First-principles data

According to r2SCAN, Ca3AsN in Pnma has a V/N of 21.3 Å3/atom. Measurements on Ca3AsN (Pnma) find a volume of 21.59 Å³/atom (diffraction).
According to r²SCAN+rVV10, Mn2VS3 in P63/mcm has a net spin moment of 0.00 Bohr magnetons per atom.
According to r²SCAN+U, Na$_2$Ga$_2$Al$_2$O$_7$ in P1, No. 1 (NM calculation) has an enthalpy of formation of -2.56 eV atom⁻¹.
According to r²SCAN+rVV10, BaSi$_2$As$_2$ in P4$_2$mc, No. 105 has a net spin moment of 0.00 Bohr magnetons per atom.
According to r2SCAN, LiIn$_5$Se$_8$ in P-42m, No. 111 has a V/N of 28.8 Å3/atom.
According to PBEsol+DMFT at 600 K with U = 6.1 eV, paramagnetic, FeBr2 in C2/m (u: 6.1, double counting: following, kelvin: 600) has a paramagnetic DMFT band gap of 3.0 eV, a largest long-lived local moment along one axis in paramagnetic DMFT of 3.9 μB and a maximum root-mean-square z component of the instantaneous local moment in DMFT of 3.88 μB.
According to G0W0 with spin-orbit coupling, LuTeBr in Pmmn, No. 59 has a calculated band gap of 2.42 eV.
At the PBE level, Nb$_3$CoB$_4$ in Immm, No. 71 shows a V/N of 11.3 Å3/atom.
At the r2SCAN level, Hf$_9$Zr$_4$Fe$_{23}$ in C2/m, No. 12 shows a V/N of 14.9 Å3/atom.
According to r²SCAN+U+rVV10, TlMnZrF7 in Cmcm has a mass per unit volume of 5.37 g cm⁻³ and an energy relative to competing phases of 0 meV atom⁻¹.
According to r2SCAN, Ag$_2$V$_3$PoS$_6$ in P-62m, No. 189 has a site magnetic moment (max.) of 0.88 μB, a saturation magnetization of 0.00 T and an energy by which FM order is favored over the best competing order of -23 meV per magnetic atom.
At the HSE06 level, Hg$_2$SO$_4$ in P2/c, No. 13 shows a calculated minimum direct band gap of 4.25 eV, a mass per unit volume of 6.66 g cm⁻³ and an energy relative to competing phases of -91 meV atom⁻¹.
According to r2SCAN, RbNaP$_2$O$_6$ in C2, No. 5 has a V/N of 15.6 Å3/atom.
According to r2SCAN, K$_4$P$_2$O$_7$ in P6$_3$/mmc, No. 194 has a net spin moment of 0.00 Bohr magnetons per atom.
At the HSE06 level, rock salt CuCl shows a calculated minimum direct band gap of 4.23 eV. Measurements on CuCl (zincblende, F-43m) find a band gap of 3.42 eV (4 K, exciton absorption series).
At the r²SCAN+rVV10 level, K$_2$FeScO$_4$ in I-4, No. 82 shows a site magnetic moment (max.) of 3.67 μB, a saturation magnetization of 0.00 T and an energy by which FM order is favored over the best competing order of -4 meV per magnetic atom.
At the r²SCAN linear response, Monte Carlo level, RuCrBa<sub>2</sub>O<sub>6</sub> in P6<sub>3</sub>mc (transition: Curie) shows a Curie temperature from linear response of 626 K.
According to r²SCAN+U, Ca$_2$MnOsO$_6$ in P2$_1$/c, No. 14 has a mass per unit volume of 6.13 g cm⁻³ and an energy relative to competing phases of -13 meV atom⁻¹.
At the r²SCANh level, InHf$_2$NbO$_8$ in P1, No. 1 shows a calculated minimum direct band gap of 4.68 eV.
According to r2SCAN, MgZrF6 in Fm-3m has a mass per unit volume of 3.01 g cm⁻³, an energy relative to competing phases of -2 meV atom⁻¹ and a cohesive energy (E$_{coh}$) of 5.54 eV atom⁻¹.
At the r2SCAN level, CeAlSi in I4$_1$md, No. 109 shows a site magnetic moment (max.) of 0.96 μB, a saturation magnetization of 0.00 T and an absolute spin polarisation at the Fermi level of 0.0 %. In the lab, CeAlSi (I41md) shows an ordered moment of 1.2 μB (single crystal, for Ce, 1.4 K, single-crystal neutron diffraction).
According to PBEsol+U+V (U and V by linear response), Cu$_2$V$_2$O$_7$ in Fdd2, No. 43 (element: Cu) has a maximum local magnetic moment (PBEsol+U+V) of 0.74 μB.
At the PBE level, rock salt EuS shows a site magnetic moment (max.) of 6.72 μB, a saturation magnetization of 1.62 T, an absolute spin polarisation at the Fermi level of 81 % and an energy by which FM order is favored over the best competing order of 24.7 meV per magnetic atom. As measured, it has a saturation magnetisation of 1.49 T.
At the r2SCAN level, FeCr3S6 in P-1 shows a net spin moment of 0.40 Bohr magnetons per atom.
According to HSE06, ThTiO$_4$ in I4$_1$/a, No. 88 has a calculated minimum direct band gap of 5.57 eV.
At the r²SCAN+rVV10 level, α-KTe shows a calculated band gap of 0.48 eV.
At the HSE06 level, Bi$_4$SnTe$_7$ in P-3m1, No. 164 shows a calculated minimum direct band gap of 0.64 eV.
At the PBE level, Rh$_3$Te in P4/nmm, No. 129 shows a site magnetic moment (max.) of 0.18 μB, a saturation magnetization of 0.05 T, an absolute spin polarisation at the Fermi level of 10 % and an energy by which FM order is favored over the best competing order of 2 meV per magnetic atom.
According to r²SCAN+rVV10, KAl(CO3)2 in R-3m has a V/N of 10.9 Å3/atom.
According to r2SCAN, the NbOsIr$_2$(111) surface in P4/mmm, No. 123 has a specific surface energy of 2.83 J/m2.
According to r2SCAN, RuBe in Pm-3m, No. 221 has a modulus of rigidity of 110 GPa and an E of 286 GPa.
According to r2SCAN, Li$_3$Ni$_5$Ge$_2$ in R-3m, No. 166 has an enthalpy of formation of -0.24 eV atom⁻¹.